DFT results

| formula | symmetry | system | functional | calculated band gap [eV] | measured |
|---|---|---|---|---|---|
| KAgTa<sub>2</sub>O<sub>6</sub> | P4/mmm | 1/1 SL | PBE | 2.12 | - |
| tungsten sulfoselenide | P3m1 | 3/3 SL | HSE06@PBE | 1.26 | WSeS (R3m): optical gap = 1.84 eV (film, 1 layer, photoluminescence band centre) |